According to r2SCAN+rVV10, CuAsN2 (I-42d) (with the lattice vectors of CuPN2) has a calculated lowest direct bandgap of 1.124 eV. According to r²SCAN, HfV2N (hafnium vanadium nitride) (P4/nmm) has an average DOS within approximately ±0.2 eV of the Fermi level of 0.827 states/eV per atom. At the PET-OMat-S (machine-learned potential) level, C15 UAl2 shows a mean atomic volume of 19 Å3/atom. Experiment gives unstrained YCo2 (Fd-3m) a = 7.215 Å (diffraction). According to PBEsol, cubic Laves phase YCo2 (under biaxial strain of +1.6% in the (111) plane) has a unit cell dimension a of 7.078 Å, a crystal density of 7.752 g/cm3, a mean nearest-neighbour (NN) spacing of 2.610 Å, a smallest first-neighbour distance of cobalt of 2.475 Å, a maximum distance from Co to its first-shell neighbors of 2.530 Å and an out-of-plane strain ε⊥ for the (111) orientation of -1.720 %. At the HSE06+D3 level, alpha-O (C2/m) shows a largest on-site spin moment of 0.831 μ_B. According to r²SCAN, Hg2Zn5S4Se3 (R3m) (remark: doubtful: the gap is so narrow that the bands may be inverted) has an orientationally averaged effective hole mass (harmonic average) of 0.268 m_0. According to rVV10, C2H8CdN2O4Te2 (P21/c) (under 8 GPa pressure) (remark: doubtful: the cell isn't fully relaxed) has a mean atomic volume of 11 Å3/atom. At the PET-OMAD-S (machine-learned potential) level, Cs2Na2Mg4Sb3As (I4mm) shows a mean atomic volume of 32 Å3/atom. According to PBEsol, Pd5Ni7 (Cmmm) has a compression modulus of 212 GPa. At the MACE-MPA-0 (machine-learned potential) level, CaNi2AlSi (I-4m2) shows a C44 of 52.10 GPa, a Poisson's ratio νH in the Hill approximation of 0.305, a polycrystalline longitudinal sound velocity of 5.435 km s⁻¹, an isotropic aggregate VS of 2.879 km s⁻¹ and a Debye temperature derived from elastic moduli of 379.2 K. According to PET-OMAD-S+D3(BJ) (machine-learned potential), Cu2MgI4 (Cmmm) has a compression modulus of 47 GPa. According to r²SCAN, HfCr2TiN2 (hafnium chromium titanium nitride) (Pm) (sheared by +2.25% between the [100] and [010] axes) has a magnetic moment per atom of 0.3 μB per atom. According to r²SCAN, Ti5Co intermetallic (P4/mmm) has an average DOS within approximately ±0.2 eV of the Fermi level of 1.064 states/eV per atom, a spin polarization near EF of -0.48 % and a largest on-site spin moment of 1.084 μ_B. At the AM05 level, SrPd4O8 (strontium palladium oxide) (R-3m) (under biaxial strain of +3% in the (0001) plane) shows a mean atomic volume of 15 Å3/atom. At the r2SCAN+rVV10 level, V4ZrS10 (P-3m1) (-1% biaxial strain in the (0001) plane) shows an average DOS within approximately ±0.4 eV of the Fermi level of 0.459 states/eV per atom, a spin polarization near EF of 81.80 %, a largest on-site spin moment of 1.203 μ_B, a strain energy of 2.282 meV atom⁻¹ and a mean biaxial stress (tension positive) of -1.847 GPa. According to r²SCAN, Pb2SnZnTe4 (lead tin zinc telluride) (R-3m) has an average DOS within approximately ±0.2 eV of the Fermi level of 0.047 states/eV per atom.